Calculated properties

- AgNbF$_{6}$ (space group R$\bar{3}$): HSE06 calculated band gap 4.46 eV
- Ba$_{2}$SbI (space group R$\bar{3}$m): r2SCAN+rVV10 calculated band gap 1.20 eV
- α-boron suboxide: HSE06 calculated band gap 2.80 eV
- BaAl$_{2}$SiTe$_{6}$ (space group P1): HSE06 calculated band gap 2.23 eV
- potassium tetrachloropalladate(II) (space group C2/m): HSE06 calculated band gap 3.29 eV; vs observed: K2PdCl4 (P4/mmm): optical gap = 1.83 eV (single crystal, 8 K, optical absorption)
- BeGa$_{2}$Te$_{4}$ (space group I$\bar{4}$): HSE06 calculated band gap 1.58 eV
- Fr2CdSnPo4 (space group C2, No. 5): r2SCAN+rVV10 calculated band gap 1.04 eV
- SrPd$_{2}$Tl (space group R$\bar{3}$m), no spin: r2SCAN calculated band gap 0.00 eV
- AgFe(SO$_{4}$)$_{2}$ (space group C2/m): r2SCAN+U calculated band gap 1.37 eV
- BaZnOTe (space group P3m1): HSEsol calculated band gap 2.87 eV
- TbPt3Ge4 (space group C2/m, No. 12): r2SCAN (remark: 4f levels left out) calculated band gap 0.00 eV
- Cs4PbSnBi4 (space group I222): HSE06 calculated band gap 0.68 eV
- Cu$_{2}$BeS$_{2}$ (space group P$\bar{4}$m2): HSE06 calculated band gap 2.24 eV
- LiO2 (space group R-3m): HSE06 calculated band gap 0.00 eV
- ErScCuZn (space group P4/nmm): PBEsol (remark: 4f levels left out) calculated band gap 0.00 eV
- double perovskite Ba$_{2}$MgTeO$_{6}$: HSE06 calculated band gap 4.09 eV
- GdRuAl$_{4}$ (space group Cmcm): r2SCAN calculated band gap 0.00 eV
- NaCaLaF$_{6}$ (space group P3): HSE06 calculated band gap 9.56 eV
- Pb$_{2}$VO$_{3}$F$_{3}$ (space group Cm): HSE06 calculated band gap 3.73 eV
- lithium tungstate (space group Fd$\bar{3}$m): r2SCANh calculated band gap 6.22 eV; vs observed: Li2WO4 (R-3): optical gap = 4.1 eV (direct allowed Tauc fit, UV-Vis Kubelka-Munk Tauc plot)
- NaCu5S6 (space group R-3m): r2SCAN calculated band gap 0.00 eV
- Pd$_{2}$HgSb$_{2}$ (space group P2$_{1}$/m): r2SCAN+rVV10 calculated band gap 0.00 eV
- lithium zinc vanadate (space group I$\bar{4}$): r2SCAN calculated band gap 3.56 eV
- Cs2GeI4Br2 (space group Imm2): r2SCAN calculated band gap 0.12 eV
- BeSiO3 (space group Ibam): DD-RSH-CAM calculated band gap 10.34 eV
- BiCdO$_{2}$Cl (space group P2$_{1}$/m): HSE06+D3 calculated band gap 4.19 eV
- bismuth selenoiodide (space group Pnma): optB86b-vdW calculated band gap 1.41 eV; vs observed: band gap = 1.31 eV (single crystal, optical measurement)
- Ba2Al5 (space group Cmcm): r2SCAN calculated band gap 0.00 eV
- ErSbTe$_{3}$ (space group R3m): HSE06 (remark: 4f levels left out) calculated band gap 1.06 eV
- chalcopyrite zinc tin phosphide: HSEsol calculated band gap 1.74 eV; vs observed: band gap = 1.45 eV (298 K)
- sodium thiophosphate (space group P$\bar{4}$3m): HSE06 calculated band gap 4.33 eV; vs observed: Na3PS4 (P-421c): band gap = 4.05 eV (powder, UV-vis diffuse reflectance)
- MgSe$_{2}$ (space group Pnnm): r2SCAN+rVV10 calculated band gap 1.46 eV